First-principles data

Pb7Bi2 (P-31m) (-2.4% biaxial strain in the (0001) plane, other dimensions held) was studied in PET-OMAD-S (machine-learned potential), where its strain-induced change in total energy equals 11.39 meV per atom and its average in-plane stress (tensile positive) equals -2.715 GPa.
Within r²SCAN, TaNbCN (P-1) is found to have an average volume per atom of 11.1 Å3/atom.
Within GGA-PBEsol, ZnSnHg4S2Se4 (Cm) is found to have a directionally averaged hole effective mass (harmonic mean) of 0.672 mₑ.
Within DD-r2SCANH, ordered Mg0.5Cd0.5S (P-4m2) is found to have a calculated minimum vertical band gap of 3.658 eV.
Ge2S3H2 (R-3) (-0.75% biaxial strain in the (0001) plane) was studied in r2SCAN+D3(BJ) (remark: doubtful: two programs disagree under rev-vdW-DF2), where its directionally averaged hole effective mass (harmonic mean) equals 6.087 mₑ.
PbNb2O6 (Pmma) was studied in GGA-PBEsol, where its calculated band gap equals 1.72 eV.
Within SCAN0, Hg2GeTe4 (I-42m) is found to have a calculated minimum vertical band gap of 1.715 eV and a median optical transition energy of 4.375 eV. Experiment gives Hg2GeTe4 (I-4) a band gap of 0.4 eV (polycrystal, Goldsmid-Sharp estimate from the measured Seebeck maximum).
Within HSEsol, BaCr2O5 (Pmmn) is found to have a calculated minimum vertical band gap of 2.708 eV and a largest local spin magnetic moment μ_spin of 1.640 μB.
Within GGA-PBEsol, Sr2InBi5 (Cmmm) is found to have a calculated band gap of 0.00 eV.
Within GLLB-SC, Ba2HfS4 (Pbam) is found to have a directionally averaged hole effective mass (harmonic mean) of 0.730 mₑ.
Within rSCAN, TiS2 (Pa-3) (remark: doubtful: it includes the strain energy of another functional's geometry) is found to have an energy difference ΔE with respect to the C2/m phase of 144.9 meV per atom.
Within r2SCAN+SOC, Pt4GeTe5 (R-3m) (+2.4% biaxial strain in the (11-20) plane) is found to have a density of states N(E) averaged over approximately EF ± 0.2 eV of 0.490 states/eV per atom.
As2TeSeBr2 (Pm) was studied in GGA-PBEsol (remark: doubtful: it includes the strain energy of another functional's geometry), where its formation energy from the elements equals -0.33 eV atom⁻¹.
Within PET-OMat-S (machine-learned potential), Ba2ZnHgO4 (P2/m) is found to have a K0 of 46 GPa.
Cs2NaNF6 (Fm-3m) (at 9 GPa) was studied in r2SCAN+D4+SOC (remark: doubtful), where its directionally averaged hole effective mass (harmonic mean) equals 6.483 mₑ.
C3H3BrN2O3 (P21/m) (at 4 GPa) was studied in HSE06+D3, where its average volume per atom equals 10.0 Å3/atom.
Ag3InSe2 (R32) was studied in HSE, where its calculated band gap equals 0.00 eV.
ZrTa3Ge2 (Fmm2) was studied in PET-OMAD-S (machine-learned potential), where its K0 equals 171 GPa.
Ca2Sc2O5 (P4/mmm) was studied in GGA-PBEsol, where its formation energy from the elements equals -3.19 eV atom⁻¹.
CAsF5N2OS2 (P21/c) was studied in LDA, where its calculated minimum vertical band gap equals 2.968 eV.
Zn3HfRh8 (P3m1) was studied in GGA-PBEsol (remark: without LO-TO splitting), where its highest optical phonon frequency at Γ equals 359 cm^-1.
CsKCa2Bi2 (P4mm) was studied in MVS, where its calculated minimum vertical band gap equals 2.235 eV.
IrCo2NiGe4 (Pm) was studied in MACE-MPA-0 (machine-learned potential), where its lowest ω_opt(Γ) (< 0 if imaginary) equals 89.07 cm^-1.
Within BEEF-vdW, NbIr (P2/m) is found to have a spectral reflectance at 589 nm of 57.32 %, a n at 589 nm of 3.794, a 589 nm extinction coefficient of 3.546, a n at 193 nm of 1.172 and a 193 nm extinction coefficient of 2.819.
Within HSE, Ba2MnZnO2SeS (P3m1) (on the lattice of Sr2MnZnO2SeS) is found to have a calculated band gap of 2.16 eV.
MgZn2SeTe2 (P3m1) was studied in GGA-PBEsol, where its θD from elastic constants equals 218.6 K.
Co4Pd3Ni3 (P3m1) was studied in GGA-PBEsol, where its formation energy from the elements equals 0.09 eV atom⁻¹.
InAl5P5Sb (Cm) was studied in GGA-PBEsol (remark: doubtful), where its directionally averaged hole effective mass (harmonic mean) equals 0.283 mₑ.
La2HfO2 (I4/mmm) was studied in r²SCAN, where its density of states N(E) averaged over approximately EF ± 0.2 eV equals 1.327 states/eV per atom.
hexagonal SrNiO3 (P63/mmc) (+2.4% biaxial strain in the (11-20) plane, other dimensions held) was studied in r2SCAN+SOC (remark: doubtful), where its average electron effective mass equals 1.47 mₑ.
W3Cr3C2N4 (P3m1) (on the lattice of Nb3Cr3C2N4) was studied in HSE, where its density of states N(E) averaged over approximately EF ± 0.4 eV equals 0.343 states/eV per atom, its spin polarization near the Fermi level equals 13.31 % and its largest local spin magnetic moment μ_spin equals 2.722 μB.
Within vdW-DF-cx, ordered Ge0.5Si0.5O2 (Fdd2) (+3% uniaxial strain along [001], other dimensions held) is found to have a directionally averaged hole effective mass (harmonic mean) of 2.304 mₑ, a strain-induced change in total energy of 4.959 meV per atom and a σ (uniaxial, tension positive) of 3.519 GPa.